Q: What does r2SCAN give for Cu<sub>2</sub>SnO<sub>3</sub> (space group Cmc2<sub>1</sub>)?
A: The cell volume per atom is 13.9 Å3/atom.

Q: What does r2SCAN give for Hf<sub>2</sub>HgN (space group P6<sub>3</sub>/mmc)?
A: The cell volume per atom is 16.5 Å3/atom.

Q: What does r2SCAN+rVV10 give for Mg<sub>6</sub>GaGe<sub>2</sub> (space group Immm)?
A: The cell volume per atom is 21.7 Å3/atom.

Task: estimate the r2SCAN result for Ag<sub>2</sub>B<sub>2</sub>Te<sub>3</sub>Se (space group C2).
Answer: cell volume per atom 22.8 Å3/atom

Q: What does r2SCAN give for tetragonal Mo<sub>5</sub>Si<sub>3</sub>?
A: The cell volume per atom is 14.2 Å3/atom.
As measured, it has a volume of 14.17 Å³/atom (diffraction).

Q: What does r2SCAN+U give for NiGeF<sub>6</sub> (space group R-3)?
A: The cell volume per atom is 11.5 Å3/atom.

Q: What does r2SCAN+rVV10 give for GeSi<sub>2</sub>Se<sub>6</sub> (space group C2/c)?
A: The cell volume per atom is 26.0 Å3/atom.

Task: estimate the r2SCAN result for Ni3AlO6 (space group P21/m).
Answer: cell volume per atom 9.6 Å3/atom

Task: estimate the r2SCAN result for K<sub>3</sub>Pt<sub>4</sub>Cd<sub>4</sub> (space group I-43m).
Answer: cell volume per atom 26.9 Å3/atom

Q: What does r2SCAN+rVV10 give for PbIn<sub>2</sub>S<sub>4</sub> (space group Pnma)?
A: The cell volume per atom is 22.2 Å3/atom.
When it is measured, the volume is 22.13 Å³/atom (diffraction).

Task: estimate the r2SCAN result for ZnMnSnO<sub>4</sub> (space group P4<sub>1</sub>22).
Answer: cell volume per atom 12.1 Å3/atom

Q: What does r2SCAN give for Hg4Se3S (space group P-4m2)?
A: The cell volume per atom is 28.6 Å3/atom.

Q: What does r2SCANh give for LaMoO4 (space group P21/c)?
A: The cell volume per atom is 13.3 Å3/atom.

Task: estimate the r2SCAN result for Fe<sub>5</sub>Ir<sub>7</sub> (space group Cmmm).
Answer: cell volume per atom 13.4 Å3/atom

Task: estimate the HSE06 result for BaLa<sub>2</sub>O<sub>4</sub> (space group Pnma).
Answer: cell volume per atom 17.9 Å3/atom

Task: estimate the r2SCAN result for Sc<sub>2</sub>Mn<sub>3</sub>Fe (space group Cmcm).
Answer: cell volume per atom 16.0 Å3/atom

Q: What does r2SCAN+rVV10 give for Ba<sub>2</sub>ZnO<sub>3</sub> (space group Immm) (non-spin-polarized)?
A: The cell volume per atom is 17.4 Å3/atom.
Experiment gives Ba2ZnO3 (C2/c) a volume of 17.36 Å³/atom (diffraction).

Task: estimate the r2SCAN result for Ti4ZnIn3 (space group P4/mmm).
Answer: cell volume per atom 18.4 Å3/atom

Task: estimate the r2SCAN+U result for spinel MgMn<sub>2</sub>O<sub>4</sub> (space group I4<sub>1</sub>/amd).
Answer: cell volume per atom 10.9 Å3/atom
Experimentally, MgMn2O4 (I41/amd) has a volume of 10.88 Å³/atom (diffraction).

Q: What does PBEsol give for Hf<sub>2</sub>AlC MAX phase?
A: The cell volume per atom is 16.3 Å3/atom.

Q: What does r2SCAN+rVV10 give for Pr<sub>3</sub>O<sub>4</sub>Br (space group Cmcm)?
A: The cell volume per atom is 20.1 Å3/atom.

Task: estimate the HSE06 result for PbGa<sub>2</sub>I<sub>6</sub> (space group R3).
Answer: cell volume per atom 48.9 Å3/atom

Q: What does PBEsol give for Pd<sub>4</sub>Cu<sub>3</sub>Al<sub>2</sub> (space group I4/mmm)?
A: The cell volume per atom is 13.2 Å3/atom.

Q: What does r2SCAN give for CaIr<sub>4</sub>Si<sub>3</sub> (space group P4/mmm)?
A: The cell volume per atom is 15.9 Å3/atom.

Q: What does r2SCAN+U give for olivine LiFeAsO<sub>4</sub>?
A: The cell volume per atom is 11.2 Å3/atom.

Q: What does r2SCAN give for GeSiO<sub>4</sub> (space group P3<sub>1</sub>21)?
A: The cell volume per atom is 13.1 Å3/atom.

Q: What does r2SCAN give for Hf<sub>4</sub>IrAg (space group P4/mmm)?
A: The cell volume per atom is 19.6 Å3/atom.

Q: What does r2SCAN+U give for Li4Ni3Sn3Sb2O16 (space group Cm)?
A: The cell volume per atom is 11.0 Å3/atom.

Task: estimate the r2SCAN result for Pd<sub>3</sub>C (space group R-3c).
Answer: cell volume per atom 13.2 Å3/atom

Q: What does r2SCAN give for Ag<sub>2</sub>In<sub>2</sub>GeS<sub>6</sub> (space group Cc)?
A: The cell volume per atom is 23.6 Å3/atom.

Task: estimate the r2SCAN result for ErNiSn (space group Pnma).
Answer: cell volume per atom 19.7 Å3/atom
In the lab, it shows a volume of 19.88 Å³/atom (diffraction).

Q: What does r2SCAN give for A15 Ti3Hg (space group Pm-3n)?
A: The cell volume per atom is 17.3 Å3/atom.
In experiments on Ti3Hg (Pm-3n), the volume is 17.44 Å³/atom (diffraction).